Within PBE, a two-dimensional crystal of HfSe₂ (in-plane uniaxial ε = +2.4%, ⊥ shortest lattice translation, other dimensions kept constant) is found to have an EA of 5.1 eV.
Within r2SCAN, KLaTi₂O₆ [No. 38] (remark: without LO-TO splitting) is found to have a highest Γ-point phonon frequency of 745 cm^-1.
Within r2SCAN, Sn₂CGe [No. 25] (3 GPa) is found to have a computed energy gap of 0.0 eV.
Within PBEsol, Gd₂O₂S [No. 164] (keeping the Lu₂O₂S lattice) is found to have a computed energy gap of 2.0 eV. In experiments on unstrained Gd2O2S (P-3m1), the optical gap is 4.6 eV (roughly, at an unstated temperature).
Within PBE, ScIn₂AlO₆ [No. 8] (under uniaxial strain of +1% in the [100] direction) (remark: doubtful) is found to have a direction-averaged hole mass mh (harmonic mean) of 2.832 m₀.
Within LDA, B2 CoAl [No. 221] is found to have a density of electronic states g(E) within roughly 0.2 eV on either side of the Fermi level of 0.384 states/eV per atom, an avg. Fermi velocity vF of 3.059 10⁵ m/s, a direction-averaged Drude plasma frequency of 4.168 eV and a mean ρ0 × λ over crystal directions of 16.40 10⁻¹⁶ Ω m².
Al₄Bi₂AsSb [No. 111] was studied in LDA, where its computed minimum direct band gap equals 0.405 eV.
Within PBEsol, LiAuCuAl [No. 216] is found to have a cell volume per atom of 14 Å³/atom.